DFT results

## Li4O5W (space group #2)
a learned potential, at 300 K with vibrations, on a structure that the potential relaxed and DFT didn't results
vibrationally corrected equilibrium volume at 300 K (machine learning interatomic potential): 9.01 Å³ per atom

## CuZn3 (space group #62)
a learned potential, at 300 K with vibrations, on a structure that the potential relaxed and DFT didn't results
vibrationally corrected equilibrium volume at 300 K (machine learning interatomic potential): 13.82 Å³ per atom

## Nb3Te4 (space group #176)
a learned potential, at 300 K with vibrations, on a structure that the potential relaxed and DFT didn't results
vibrationally corrected equilibrium volume at 300 K (machine learning interatomic potential): 25.69 Å³ per atom
experiment: volume 25.69 Å³/atom (diffraction)

## B6CaCo6Ni6 (space group #166)
a learned potential, at 300 K with vibrations, on a structure that the potential relaxed and DFT didn't results
vibrationally corrected equilibrium volume at 300 K (machine learning interatomic potential): 10.00 Å³ per atom

## BaCu4Sb12 (space group Im-3)
a learned potential, at 300 K with vibrations, on a structure that the potential relaxed and DFT didn't results
vibrationally corrected equilibrium volume at 300 K (machine learning interatomic potential): 25.07 Å³ per atom

## LaRu2Si2 (space group #139)
a learned potential, at 300 K with vibrations, on a structure that the potential relaxed and DFT didn't results
vibrationally corrected equilibrium volume at 300 K (machine learning interatomic potential): 17.62 Å³ per atom

## Dy4Pd5Bi4 (space group P-43m)
a learned potential, at 300 K with vibrations, on a structure that the potential relaxed and DFT didn't results
vibrationally corrected equilibrium volume at 300 K (machine learning interatomic potential): 23.20 Å³ per atom

## O3Sr2Tl2 (space group #199)
a learned potential, at 300 K with vibrations, on a structure that the potential relaxed and DFT didn't results
vibrationally corrected equilibrium volume at 300 K (machine learning interatomic potential): 18.35 Å³ per atom

## LaP6Rh6Sr4 (space group #229)
a learned potential, at 300 K with vibrations, on a structure that the potential relaxed and DFT didn't results
vibrationally corrected equilibrium volume at 300 K (machine learning interatomic potential): 18.62 Å³ per atom

## BMn3N (space group #63)
a learned potential, at 300 K with vibrations, on a structure that the potential relaxed and DFT didn't results
vibrationally corrected equilibrium volume at 300 K (machine learning interatomic potential): 9.47 Å³ per atom

## BHgMgPd6 (space group #216)
a learned potential, at 300 K with vibrations, on a structure that the potential relaxed and DFT didn't results
vibrationally corrected equilibrium volume at 300 K (machine learning interatomic potential): 14.65 Å³ per atom

## B5Eu3Nd3O15 (space group #186)
a learned potential, at 300 K with vibrations, on a structure that the potential relaxed and DFT didn't results
vibrationally corrected equilibrium volume at 300 K (machine learning interatomic potential): 12.64 Å³ per atom

## BaPt4Sn12 (space group #204)
a learned potential, at 300 K with vibrations, on a structure that the potential relaxed and DFT didn't results
vibrationally corrected equilibrium volume at 300 K (machine learning interatomic potential): 24.66 Å³ per atom

## MgSiTc (space group #129)
a learned potential, at 300 K with vibrations, on a structure that the potential relaxed and DFT didn't results
vibrationally corrected equilibrium volume at 300 K (machine learning interatomic potential): 16.84 Å³ per atom

## Er3Sm3Tl2 (space group #229)
a learned potential, at 300 K with vibrations, on a structure that the potential relaxed and DFT didn't results
vibrationally corrected equilibrium volume at 300 K (machine learning interatomic potential): 27.76 Å³ per atom

## P3Pd5Tl (space group #63)
a learned potential, at 300 K with vibrations, on a structure that the potential relaxed and DFT didn't results
vibrationally corrected equilibrium volume at 300 K (machine learning interatomic potential): 16.85 Å³ per atom

## BBiMgPd6 (space group #131)
a learned potential, at 300 K with vibrations, on a structure that the potential relaxed and DFT didn't results
vibrationally corrected equilibrium volume at 300 K (machine learning interatomic potential): 15.21 Å³ per atom

## AgCu3S2 (space group #4)
a learned potential, at 300 K with vibrations, on a structure that the potential relaxed and DFT didn't results
vibrationally corrected equilibrium volume at 300 K (machine learning interatomic potential): 16.05 Å³ per atom